Task: estimate the Boltzmann equation in r2SCAN result for Ni4Ta2O9 (P-3c1) (temperature: 300) (remark: without scattering by spins).
Answer: mean lattice thermal conductivity in r2SCAN at 300 K 8.1 W/(m K), lattice thermal conductivity in its worst direction at 300 K by the Boltzmann equation in r2SCAN 8.02 W/(m K) and ratio of the best direction's lattice thermal conductivity to the worst's at 300 K by the Boltzmann equation in r2SCAN 1.01

Task: estimate the Boltzmann equation in r2SCAN result for Be5PtTe6 (P-4m2) (temperature: 300).
Answer: mean lattice thermal conductivity in r2SCAN at 300 K 23.4 W/(m K), lattice thermal conductivity in its worst direction at 300 K by the Boltzmann equation in r2SCAN 7.21 W/(m K), ratio of the best direction's lattice thermal conductivity to the worst's at 300 K by the Boltzmann equation in r2SCAN 4.37, mean width of the phonons, as a share of their frequency, at 300 K by the Boltzmann equation in r2SCAN 0.27 % and share of the lattice thermal conductivity that is tunnelling between modes at 300 K by the Boltzmann equation in r2SCAN 0.65 %

Q: What does Boltzmann equation in r2SCAN give for ZnGa2HfN4 (I-42m) (temperature: 300)?
A: The mean lattice thermal conductivity in r2SCAN at 300 K is 44.8 W/(m K), the lattice thermal conductivity in its worst direction at 300 K by the Boltzmann equation in r2SCAN is 41.78 W/(m K), the ratio of the best direction's lattice thermal conductivity to the worst's at 300 K by the Boltzmann equation in r2SCAN is 1.11, the mean width of the phonons, as a share of their frequency, at 300 K by the Boltzmann equation in r2SCAN is 0.39 % and the share of the lattice thermal conductivity that is tunnelling between modes at 300 K by the Boltzmann equation in r2SCAN is 0.28 %.

Q: What does Boltzmann equation in r2SCAN give for Cs2ZnTe2 (Ibam) (temperature: 300)?
A: The mean lattice thermal conductivity in r2SCAN at 300 K is 0.72 W/(m K), the lattice thermal conductivity in its worst direction at 300 K by the Boltzmann equation in r2SCAN is 0.40 W/(m K), the ratio of the best direction's lattice thermal conductivity to the worst's at 300 K by the Boltzmann equation in r2SCAN is 3.09, the mean width of the phonons, as a share of their frequency, at 300 K by the Boltzmann equation in r2SCAN is 3.64 % and the share of the lattice thermal conductivity that is tunnelling between modes at 300 K by the Boltzmann equation in r2SCAN is 9.30 %.

Q: What does Boltzmann equation in r2SCAN give for KNiF5 (Pna2_1) (temperature: 300)?
A: The mean lattice thermal conductivity in r2SCAN at 300 K is 0.52 W/(m K), the lattice thermal conductivity in its worst direction at 300 K by the Boltzmann equation in r2SCAN is 0.42 W/(m K), the ratio of the best direction's lattice thermal conductivity to the worst's at 300 K by the Boltzmann equation in r2SCAN is 1.57, the mean width of the phonons, as a share of their frequency, at 300 K by the Boltzmann equation in r2SCAN is 7.80 % and the share of the lattice thermal conductivity that is tunnelling between modes at 300 K by the Boltzmann equation in r2SCAN is 54.00 %.

Task: estimate the Boltzmann equation in r2SCAN result for Zn3WN4 (P-43m) (temperature: 300).
Answer: mean lattice thermal conductivity in r2SCAN at 300 K 42.0 W/(m K), lattice thermal conductivity in its worst direction at 300 K by the Boltzmann equation in r2SCAN 42.04 W/(m K), ratio of the best direction's lattice thermal conductivity to the worst's at 300 K by the Boltzmann equation in r2SCAN 1.00, mean width of the phonons, as a share of their frequency, at 300 K by the Boltzmann equation in r2SCAN 0.53 % and share of the lattice thermal conductivity that is tunnelling between modes at 300 K by the Boltzmann equation in r2SCAN 0.60 %

Q: What does Boltzmann equation in r2SCAN give for LuVIr2SbAs (P-4m2) (temperature: 300)?
A: The mean lattice thermal conductivity in r2SCAN at 300 K is 10.0 W/(m K), the lattice thermal conductivity in its worst direction at 300 K by the Boltzmann equation in r2SCAN is 9.26 W/(m K), the ratio of the best direction's lattice thermal conductivity to the worst's at 300 K by the Boltzmann equation in r2SCAN is 1.13, the mean width of the phonons, as a share of their frequency, at 300 K by the Boltzmann equation in r2SCAN is 0.70 % and the share of the lattice thermal conductivity that is tunnelling between modes at 300 K by the Boltzmann equation in r2SCAN is 0.86 %.

Task: estimate the Boltzmann equation in r2SCAN result for Cs3KSnO4 (P2_1/c) (temperature: 300).
Answer: mean lattice thermal conductivity in r2SCAN at 300 K 0.61 W/(m K), lattice thermal conductivity in its worst direction at 300 K by the Boltzmann equation in r2SCAN 0.56 W/(m K), ratio of the best direction's lattice thermal conductivity to the worst's at 300 K by the Boltzmann equation in r2SCAN 1.14, mean width of the phonons, as a share of their frequency, at 300 K by the Boltzmann equation in r2SCAN 6.10 % and share of the lattice thermal conductivity that is tunnelling between modes at 300 K by the Boltzmann equation in r2SCAN 41.00 %

Q: What does Boltzmann equation in r2SCAN give for GdRuZnB6 (Pbam) (temperature: 300) (remark: without scattering by spins)?
A: The mean lattice thermal conductivity in r2SCAN at 300 K is 8.2 W/(m K), the lattice thermal conductivity in its worst direction at 300 K by the Boltzmann equation in r2SCAN is 5.14 W/(m K) and the ratio of the best direction's lattice thermal conductivity to the worst's at 300 K by the Boltzmann equation in r2SCAN is 2.50.

Task: estimate the Boltzmann equation in r2SCAN result for half-Heusler ThNiSn (temperature: 300).
Answer: mean lattice thermal conductivity in r2SCAN at 300 K 6.58 W/(m K), lattice thermal conductivity in its worst direction at 300 K by the Boltzmann equation in r2SCAN 6.58 W/(m K), ratio of the best direction's lattice thermal conductivity to the worst's at 300 K by the Boltzmann equation in r2SCAN 1.00, mean width of the phonons, as a share of their frequency, at 300 K by the Boltzmann equation in r2SCAN 1.20 % and share of the lattice thermal conductivity that is tunnelling between modes at 300 K by the Boltzmann equation in r2SCAN 1.76 %

Task: estimate the Boltzmann equation in r2SCAN result for β-niobium oxynitride (temperature: 300).
Answer: mean lattice thermal conductivity in r2SCAN at 300 K 19.3 W/(m K), lattice thermal conductivity in its worst direction at 300 K by the Boltzmann equation in r2SCAN 18.16 W/(m K), ratio of the best direction's lattice thermal conductivity to the worst's at 300 K by the Boltzmann equation in r2SCAN 1.10, mean width of the phonons, as a share of their frequency, at 300 K by the Boltzmann equation in r2SCAN 1.03 % and share of the lattice thermal conductivity that is tunnelling between modes at 300 K by the Boltzmann equation in r2SCAN 2.02 %

Q: What does Boltzmann equation in r2SCAN give for ZnGa2ON2 (Cmc21) (temperature: 300)?
A: The mean lattice thermal conductivity in r2SCAN at 300 K is 47.2 W/(m K), the lattice thermal conductivity in its worst direction at 300 K by the Boltzmann equation in r2SCAN is 43.64 W/(m K), the ratio of the best direction's lattice thermal conductivity to the worst's at 300 K by the Boltzmann equation in r2SCAN is 1.15, the mean width of the phonons, as a share of their frequency, at 300 K by the Boltzmann equation in r2SCAN is 0.77 % and the share of the lattice thermal conductivity that is tunnelling between modes at 300 K by the Boltzmann equation in r2SCAN is 0.55 %.

Q: What does Boltzmann equation in r2SCAN give for ordered Ge0.9Si0.1 (Imm2) (temperature: 300)?
A: The mean lattice thermal conductivity in r2SCAN at 300 K is 41.9 W/(m K), the lattice thermal conductivity in its worst direction at 300 K by the Boltzmann equation in r2SCAN is 34.38 W/(m K), the ratio of the best direction's lattice thermal conductivity to the worst's at 300 K by the Boltzmann equation in r2SCAN is 1.44, the mean width of the phonons, as a share of their frequency, at 300 K by the Boltzmann equation in r2SCAN is 0.39 % and the share of the lattice thermal conductivity that is tunnelling between modes at 300 K by the Boltzmann equation in r2SCAN is 0.55 %.

Task: estimate the Boltzmann equation in r2SCAN result for GaGe2Si2As (P3m1) (temperature: 300).
Answer: mean lattice thermal conductivity in r2SCAN at 300 K 51.6 W/(m K), lattice thermal conductivity in its worst direction at 300 K by the Boltzmann equation in r2SCAN 42.82 W/(m K), ratio of the best direction's lattice thermal conductivity to the worst's at 300 K by the Boltzmann equation in r2SCAN 1.31, mean width of the phonons, as a share of their frequency, at 300 K by the Boltzmann equation in r2SCAN 0.28 % and share of the lattice thermal conductivity that is tunnelling between modes at 300 K by the Boltzmann equation in r2SCAN 0.32 %

Task: estimate the Boltzmann equation in r2SCAN result for cubic boron nitride (temperature: 300).
Answer: mean lattice thermal conductivity in r2SCAN at 300 K 850.0 W/(m K), lattice thermal conductivity in its worst direction at 300 K by the Boltzmann equation in r2SCAN 849.76 W/(m K), ratio of the best direction's lattice thermal conductivity to the worst's at 300 K by the Boltzmann equation in r2SCAN 1.00, mean width of the phonons, as a share of their frequency, at 300 K by the Boltzmann equation in r2SCAN 0.00 % and share of the lattice thermal conductivity that is tunnelling between modes at 300 K by the Boltzmann equation in r2SCAN 0.00 %
When it is measured, the thermal conductivity is 740 W/(m K) (cubic, 296 K).

Q: What does Boltzmann equation in r2SCAN give for lithium gallate (LiGaO2) (I-42d) (temperature: 300)?
A: The mean lattice thermal conductivity in r2SCAN at 300 K is 24.8 W/(m K), the lattice thermal conductivity in its worst direction at 300 K by the Boltzmann equation in r2SCAN is 21.09 W/(m K), the ratio of the best direction's lattice thermal conductivity to the worst's at 300 K by the Boltzmann equation in r2SCAN is 1.53, the mean width of the phonons, as a share of their frequency, at 300 K by the Boltzmann equation in r2SCAN is 0.80 % and the share of the lattice thermal conductivity that is tunnelling between modes at 300 K by the Boltzmann equation in r2SCAN is 1.00 %.
Experiment gives LiGaO2 (Pna21) a thermal conductivity of 17 W/(m K) (single crystal, 295 K, 3-omega).